First-principles data

| Compound | Space group | Case | Theory | Remark | Result | lab value |
|---|---|---|---|---|---|---|
| Ta6VFe | Cmmm, no. 65 | - | optPBE-vdW | - | density of states within about 0.4 eV of the Fermi level 1.024 states/eV per atom; spin polarisation near the Fermi level 0.75 %; largest spin moment on one atom 0.342 μB | - |
| Hf2Pt2Co2ZnGa | P-4m2, no. 115 | +0.75% uniaxial strain along [110] | GGA-PBEsol | - | density of states within about 0.2 eV of the Fermi level 0.636 states/eV per atom; spin polarisation near the Fermi level -18.85 %; largest spin moment on one atom 0.968 μB; energy relative to the unstrained cell -0.331 meV/atom; uniaxial stress, positive in tension -0.734 GPa | - |
| Sb2STe2 | Cm, no. 8 | - | r2SCAN+D3(BJ) | - | shortest distance from Te to its first shell of neighbours 2.803 Å; longest distance from Te to its first shell of neighbours 3.322 Å | - |
| Ir4CuAl3 | Pmmm | - | SG4 | - | volume 13.2 Å³ per atom | - |
| Ga2ScAl3N4P2 | Cm | +1% biaxial strain in the (001) plane | MACE-MPA-0 (machine-learned potential) | - | volume 14.9 Å³ per atom | - |
| ordered Ge0.75Si0.25 | P2_1/m, no. 11 | +2% biaxial strain in the (001) plane | r²SCAN | without LO-TO splitting | highest zone-center phonon 452 cm⁻¹ | - |
| TlTaF6 | R-3m | - | PET-MAD-S 1.6 (machine-learned potential) | - | volume 17.4 Å³ per atom | - |
| HfZr2CrC4 | P1, no. 1 | P1 order | HSE06 | doubtful: it includes the strain energy of another functional's geometry | formation energy -0.56 eV per atom | - |
| MgNb3Ir2NiIn2 | Amm2, no. 38 | - | r²SCAN | - | bulk modulus 180 GPa | - |
| Ni8PdAu3 | P-6m2 | - | r²SCAN | - | reflectance at 589 nm 66.37 %; refractive index at 589 nm 2.287; extinction coefficient at 589 nm 4.049; refractive index at 193 nm 1.251; extinction coefficient at 193 nm 1.603 | - |
| CsCl-type AgSc | - | +1% biaxial strain in the (001) plane | PET-OMat-S (machine-learned potential) | - | energy relative to the unstrained cell 0.619 meV/atom; mean in-plane stress, positive in tension 0.503 GPa | - |
| SrNiPb2 | Cmcm, no. 63 | - | PET-OMAD-S (machine-learned potential) | - | volume 26.2 Å³ per atom | - |
| Sc6In2N | Fm-3m | +1.5% biaxial strain in the (111) plane | LDA | - | density of states within about 0.2 eV of the Fermi level 0.954 states/eV per atom | - |
| C49 ZrSi2 | - | - | GGA-PBEsol | - | volume 16.3 Å³ per atom | volume 16.71 Å³/atom (diffraction) |
| Ca3AlNSb2 | Immm | - | revTPSS | doubtful: it includes the strain energy of another functional's geometry | formation energy -0.93 eV per atom | - |
| Hf4NbC4 | I4/m, no. 87 | -3% biaxial strain in the (001) plane | LDA | - | computed band gap 0.00 eV | - |
| β-tungsten oxide (W10O29) | - | - | HSE06 | doubtful: the cell isn't fully relaxed | computed band gap 0.00 eV | - |
| RuAg6Pd2 | Immm | - | PET-OMat-S (machine-learned potential) | - | lowest optical phonon at the zone centre (negative if imaginary) 95.39 cm⁻¹ | - |
| BeAg2HfS4 | I-42m, no. 121 | - | PET-MAD-S 1.6 (machine-learned potential) | - | bulk modulus 66 GPa | - |
| beta-PbO | - | +2.4% biaxial strain in the (100) plane | r2SCAN+rVV10 | - | longest distance from O to its first shell of neighbours 2.516 Å; strain normal to the (100) plane -1.274 % | - |
| CuNbS3 | P21/m | - | r2SCAN+D3(BJ) | - | mean distance from the Cu site to its 2 nearest neighbours 2.275 Å | - |
| Cs2CaPbBr6 | Fm-3m | - | HSE06 | - | lattice constant a 11.73 Å; density 4.088 g/cm³; mean distance to the nearest neighbour 3.139 Å | - |
| C12H36Cl12O6S6Tc3 | P-1, no. 2 | - | rVV10 | - | volume 13.3 Å³ per atom | - |
| HgInAs | C2/m, no. 12 | -1.2% uniaxial strain along [001] | LDA | - | computed band gap 0.00 eV | - |
| MgBeHg2Te4 | P3m1 | - | AM05 | doubtful: the gap is so narrow that the bands may be inverted | electron effective mass 0.04 electron masses | - |
| InAlS2Se | Cmc2_1, no. 36 | +3% biaxial strain in the (010) plane | HSE06+D3 | - | lattice constant a 3.954 Å; lattice constant b 19.39 Å; lattice constant c 6.370 Å; density 3.875 g/cm³; mean distance to the nearest neighbour 2.355 Å; shortest distance from Al to its first shell of neighbours 2.240 Å | - |
| C12H12N2S2 | P-1 | - | HLE17 | - | computed smallest direct gap 3.110 eV | - |
| Ti4N3SO | Cm, no. 8 | +1.6% biaxial strain in the (001) plane, other dimensions held | r²SCAN | - | density of states within about 0.2 eV of the Fermi level 0.416 states/eV per atom; energy relative to the unstrained cell 7.181 meV/atom; mean in-plane stress, positive in tension 6.199 GPa | - |
| SrCaSn2O6 | P4/mmm | - | GGA-PBEsol | - | formation energy -2.25 eV per atom | - |
| Fr2AsOF5 | I4mm, no. 107 | -0.8% uniaxial strain along [110] | r2SCAN+D4 | doubtful | hole mass (harmonic mean over directions) 2.629 m_e | - |
| WSnO4 | Pnna | - | CHGNet 0.3.0 (machine-learned potential) | - | volume 14.5 Å³ per atom | volume 13.65 Å³/atom (diffraction) |
| Ta7W | Cmmm | -1% uniaxial strain along [100] | r²SCAN | - | longest distance from W to its first shell of neighbours 2.804 Å; mean transverse strain 0.384 % | - |